AtBaHO (C2/m, monoclinic)
functional: PET-MAD-S 1.6 (machine-learned potential)
bulk modulus: 14 GPa

CaLa3Pd2Zn4 (C2, monoclinic)
functional: DFT (r2SCAN)
bulk modulus: 62 GPa

AuTaTi (P4/nmm, tetragonal)
functional: DFT (PBEsol)
bulk modulus: 175 GPa

AgAl2AuO4 (P-6m2, hexagonal)
functional: DFT (PBEsol)
bulk modulus: 182 GPa

BeCd3Se2Te2 (Cmm2)
functional: DFT (PBEsol)
bulk modulus: 51 GPa

GaNPSb (P3m1, trigonal)
functional: HISS
bulk modulus: 73 GPa

Ag2Ru4TaW (C2/m, monoclinic)
functional: DFT (PBEsol)
bulk modulus: 271 GPa

ordered Cd0.75Zn0.25S0.25Te0.75 (R3m, rhombohedral)
functional: DFT (PBEsol)
bulk modulus: 47 GPa

AcLaRb2Se4 (P2/m, monoclinic)
functional: DFT (PBEsol)
bulk modulus: 33 GPa

AsMgPSn (I2_12_12_1, orthorhombic)
functional: DFT (PBEsol)
bulk modulus: 55 GPa

ZrPtCuAl (F-43m)
functional: MACE-MPA-0 (machine-learned potential)
bulk modulus: 155 GPa

BiGaInN (P3m1, trigonal)
functional: hybrid DFT (HSE06)
bulk modulus: 36 GPa

ordered GdP0.75Sb0.25 (Cmmm, orthorhombic)
functional: DFT (r2SCAN)
bulk modulus: 78 GPa

S6SnTaTi (P3m1, trigonal)
functional: rVV10
bulk modulus: 42 GPa

Br5ClCs2Ru (I4mm, tetragonal)
functional: DFT (PBEsol)
bulk modulus: 12 GPa

Hf2NSn MAX phase (P6_3/mmc, hexagonal)
functional: MACE-MPA-0 (machine-learned potential)
bulk modulus: 155 GPa

Pt3Ta2 (I4/mmm, tetragonal)
functional: DFT (PBEsol)
bulk modulus: 266 GPa

AlNbRhW (P4mm, tetragonal)
functional: PET-MAD-S 1.6 (machine-learned potential)
bulk modulus: 195 GPa

Ca6OSn2 (Fm-3m, cubic)
functional: SevenNet-l3i5 (machine-learned potential)
bulk modulus: 35 GPa

BaInBi (P3m1)
functional: PET-MAD-S 1.6 (machine-learned potential)
bulk modulus: 32 GPa

AlYZr2 (P4/mmm, tetragonal)
functional: DFT (PBEsol)
bulk modulus: 84 GPa

Ga5NP4 (Imm2, orthorhombic)
functional: DFT (PBEsol)
bulk modulus: 95 GPa

NiAu2Zn3 (P4/mmm)
functional: DFT (PBEsol)
bulk modulus: 151 GPa

IrPt (Pmmn, orthorhombic)
functional: DFT (r2SCAN)
bulk modulus: 320 GPa
experiment: Ir0.5Pt0.5 (fcc solid solution, Fm-3m): bulk modulus 321 GPa (300 K, synchrotron XRD in diamond anvil cell)

CoHf2V3 (R-3m, rhombohedral)
functional: DFT (PBEsol)
bulk modulus: 178 GPa

HfNb2Se6 (P-31m, trigonal)
functional: rVV10
bulk modulus: 41 GPa

Cl3IRbSTa (P1, triclinic)
functional: DFT (PBEsol)
bulk modulus: 8 GPa

CN2VZr2 (Imm2, orthorhombic)
functional: DFT (PBEsol)
bulk modulus: 259 GPa

Ba3La4O9 (R3, rhombohedral)
functional: MACE-MPA-0 (machine-learned potential)
bulk modulus: 85 GPa

Na2HgSnSe2S2 (C2)
functional: SevenNet-0 (machine-learned potential)
bulk modulus: 27 GPa

AgAsLa (P-6m2, hexagonal)
functional: DFT (PBEsol)
bulk modulus: 84 GPa

Mg2CoZnCu2 (C2/m)
functional: DFT (PBEsol)
bulk modulus: 110 GPa